DFT results

| compound | space group | system | experimental value | method | remark | result |
|---|---|---|---|---|---|---|
| ordered Mg₀.₂₅Cd₀.₅Zn₀.₂₅S | Pm | - | - | r²SCAN+D4 | without LO-TO splitting | ω_max(Γ) 344 1/cm |
| Ag2CoSnS4 | I-42m | +1.6% biaxial strain in the (100) plane | - | vdW-DF | doubtful: the gap is so narrow that the bands may be crossed or inverted | computed bandgap 0.02 eV |
| As4S5 | P21 | - | - | r²SCAN+D3(BJ)-ATM | - | directional harmonic mean hole mass ⟨1/m_h*⟩⁻¹ 1.359 m0 |
| KAsF₆ | R3̄ | ε_[0001] = +3%, uniaxial | - | AM05 | - | computed bandgap 5.54 eV |
| Ca₃MgCu₂ | P4/mmm | ε_biax = +0.5% in the (100) plane | - | DFT (PBEsol) | - | volume 24.3 Å³/atom |
| Sc6Cu4AlIn | I4/mmm | - | - | DFT (r2SCAN) | - | lattice constant a 4.624 Å; lattice parameter c 20.52 Å; ρ 5.039 g/cm3; mean nearest-neighbour (NN) spacing 2.832 Å |
| TiGe2 | I4/mmm | - | - | DFT (LDA) | - | density of states within about 0.2 eV of the Fermi energy 0.902 states/eV per atom; average band velocity magnitude at E_F 4.263 10⁵ m/s |
| HfTiNbZn | P4mm | - | - | DFT (PBEsol) | without LO-TO splitting | ω_max(Γ) 248 1/cm |
| BaSb₂B₂O₇ | R32 | - | - | SevenNet-l3i5+D3(BJ) (machine-learned potential) | - | bulk modulus 81 GPa |
| Ge₃S₃SeTe₂ | P31m | same cell size and shape as Hf₃S₃SeTe₂ | - | rVV10 | - | lowest ω_opt(Γ) (< 0 if imaginary) -34.59 1/cm |
| Zr₃CuAl₃Sn₂ | P6̄2m | - | - | DFT (LDA) | doubtful: the average over energy may be far from the value at the Fermi level itself, and can even change the other way | density of states within about 0.2 eV of the Fermi energy 0.251 states/eV per atom |
| Ag₃SiF₇ | Cm | - | - | DFT (PBEsol) | - | shear modulus (VRH average) 9.16 GPa; Young's modulus (Voigt–Reuss–Hill average) 25.45 GPa; isotropic Poisson ratio (VRH) 0.389; isotropic aggregate V_P 3.080 km s⁻¹; transverse sound velocity v_t of the polycrystalline aggregate 1.311 km s⁻¹ |
| TaNb2Au6Pb3 | Cmmm | - | - | DFT (r2SCAN) | without LO-TO splitting | ω_max(Γ) 191 1/cm |
| SrHSI | P6₃mc | - | - | hybrid DFT (HSE06) | - | lowest ω_opt(Γ) (< 0 if imaginary) 31.23 1/cm |
| NiCu₂Al | F4̄3m | - | - | DFT (PBEsol) | - | bulk modulus 169 GPa |
| InGa₂BSb₄ | Pm | ε_biax = +3% in the (001) plane | - | DFT (r2SCAN) | - | volume 28.8 Å³/atom |
| ordered In₀.₇₅Al₀.₂₅As₀.₅Sb₀.₅ | Cmm2 | ε_[010] = +1%, uniaxial | - | DFT (PBEsol) | - | total energy per atom referenced to zero strain 0.617 meV atom⁻¹; uniaxial stress (tension positive) 0.671 GPa |
| PtZr₂S₃Se₃ | P3m1 | - | - | rVV10 | without LO-TO splitting | ω_max(Γ) 310 1/cm |
| TiFeO₃ | Amm2 | - | TiFeO3 (ilmenite, R-3): highest zone-centre phonon = 681.7 cm⁻¹ (300 K, Raman spectroscopy) | DFT (PBEsol) | without LO-TO splitting | ω_max(Γ) 643 1/cm |
| Sn₂Sc₂S₅ | P3̄m1 | - | - | rVV10 | - | volume 23.4 Å³/atom |
| ordered SrSe₀.₅Te₀.₅ | R3m | - | - | DFT (PBEsol) | - | computed smallest valence-to-conduction band gap at the same k-point 2.224 eV |
| Zr₃NbGa₂C₂ | P3m1 | same cell size and shape as Zr₃NbAl₂C₂ | - | DFT (r2SCAN) | - | electrical resistivity at 300 K 50.8 μΩ-cm |
| NbO₂F | Cc | - | - | rVV10 | - | average Nb-site bond length (4 nearest neighbors) 1.929 Å |
| Au₂InO₄ | I4₁/a | same cell size and shape as Cu₂InO₄ | - | BEEF-vdW | - | density of states within about 0.4 eV of the Fermi energy 0.418 states/eV per atom |
| Ti6Mn3Al2Tl | Cmmm | on the lattice of Ti6Mn3TlIn2 | - | DFT (PBEsol) | without LO-TO splitting | ω_max(Γ) 287 1/cm |
| Sc₂AlSiGe | Imm2 | - | - | hybrid DFT (HSE06) | - | heat of formation -0.74 eV/atom |
| ordered CdS₀.₅Se₀.₅ | Pmm2 | - | - | DFT (r2SCAN) | - | ρ 5.151 g/cm3; mean nearest-neighbour (NN) spacing 2.587 Å; lattice constant a 4.249 Å; cell parameter along the b axis 4.249 Å; lattice parameter c 17.99 Å; average Cd-site bond length (4 nearest neighbors) 2.601 Å |
| Cu₂CdGeS₂Se₂ | Fmm2 | - | - | hybrid DFT (HSE06) | - | computed smallest valence-to-conduction band gap at the same k-point 1.254 eV; directional harmonic mean hole mass ⟨1/m_h*⟩⁻¹ 0.389 m0; shear modulus (VRH average) 27.07 GPa; Young's modulus (Voigt–Reuss–Hill average) 71.32 GPa; isotropic Poisson ratio (VRH) 0.317; isotropic aggregate V_P 4.448 km s⁻¹ |
| Cs₂SeF₄Cl₂ | I4/m | - | - | AM05 | doubtful | computed bandgap 3.11 eV |
| ordered CdS₀.₅Se₀.₂₅Te₀.₂₅ | I4̄m2 | at p = 1.5 GPa | - | r²SCAN+rVV10 | - | volume 22.2 Å³/atom |
| Gd₂BiO₂ | I4/mmm | - | - | DFT (LDA) | - | magnetization M 2.79 μ_B/atom |
| MgBe₃O₄ | Cm | - | - | PET-OMAD-S (machine-learned potential) | - | transverse sound velocity v_t of the polycrystalline aggregate 5.365 km s⁻¹; Debye temperature from elastic constants 887.2 K |